First-principles data

r2SCAN+U predicts that Ni2ZnO4 (I41/a) has a shear modulus of 69 GPa and a Young's modulus of 185 GPa. r2SCAN meta-GGA predicts that Ni3Dy2P3O (P4/nmm) has a shear modulus of 65 GPa and a Young's modulus of 167 GPa. r2SCAN meta-GGA predicts that KSbO3-type Os3Bi3O11 has a shear modulus of 82 GPa and a Young's modulus of 213 GPa. r2SCAN meta-GGA gives Ga2PtGeS4 (P1) a shear modulus of 47 GPa and a Young's modulus of 116 GPa. r2SCAN meta-GGA predicts that B2AsP (P-4m2) has a shear modulus of 154 GPa and a Young's modulus of 347 GPa. r2SCAN+U gives CoMn2O3 (P42/mmc) a shear modulus of 18 GPa and a Young's modulus of 52 GPa. r2SCAN meta-GGA predicts that InY4S3 (Pm-3m) has a shear modulus of 50 GPa and a Young's modulus of 123 GPa. r2SCAN+U predicts that Ni5GeO10B2 (Pnma) has a shear modulus of 88.2 GPa and a Young's modulus of 229 GPa. r2SCAN+rVV10 gives PbCa3Te4 (Pm-3m) a shear modulus of 26 GPa and a Young's modulus of 65 GPa. r2SCAN meta-GGA gives CrLu2O6 (P42/nnm) a shear modulus of 41 GPa and a Young's modulus of 114 GPa. r2SCAN meta-GGA predicts that AlLiK4O4 (Pbca) has a shear modulus of 20 GPa and a Young's modulus of 51 GPa. r2SCAN+rVV10 gives InGeS3 (P-31m) a shear modulus of 19 GPa and a Young's modulus of 49 GPa. r2SCAN meta-GGA gives Ga2KF6 (F-43m) a shear modulus of 38 GPa and a Young's modulus of 98 GPa. r2SCAN+rVV10 predicts that Sr3SbO (Pm-3m) has a shear modulus of 29 GPa and a Young's modulus of 73 GPa. r2SCAN+U predicts that WMoO4 (Cmmm) has a shear modulus of 100 GPa and a Young's modulus of 261 GPa. r2SCAN meta-GGA gives Sn3Ir3Ge4 (Im-3m) a shear modulus of 85 GPa and a Young's modulus of 213 GPa. r2SCAN meta-GGA predicts that ThIr3B (Pm-3m) has a shear modulus of 58 GPa and a Young's modulus of 161 GPa. DFT (PBEsol) gives fluorite-type Al2Cu (Fm-3m) a shear modulus of 58 GPa and a Young's modulus of 148 GPa. When Al2Cu (I4/mcm) is measured, the shear modulus is 41.4 GPa (4.2 K, ultrasonic pulse-echo). When Al2Cu (theta phase, I4/mcm) is measured, the Young's modulus is 109.9 GPa (4.2 K, pulse-echo-overlap ultrasound). r2SCAN meta-GGA predicts that Nb3Zr (Fm-3m) has a shear modulus of 18 GPa and a Young's modulus of 52 GPa. As measured, Nb0.75Zr0.25 (alloy) has a Young's modulus of 77.2 GPa (polycrystal, 77 K, 0.25 mm wire). r2SCAN meta-GGA predicts that AgGeAsSe3 (Cc) has a shear modulus of 15 GPa and a Young's modulus of 38 GPa. r2SCAN meta-GGA gives MoZnO4 (C2/m) a shear modulus of 35 GPa and a Young's modulus of 97 GPa. r2SCAN+rVV10 predicts that AlSi4As (P3m1) has a shear modulus of 58 GPa and a Young's modulus of 143 GPa. r2SCAN meta-GGA predicts that BiSnZnSr (I4/mmm) has a shear modulus of 19 GPa and a Young's modulus of 49 GPa. r2SCAN+rVV10 predicts that triclinic CaGe2O5 has a shear modulus of 71 GPa and a Young's modulus of 182 GPa.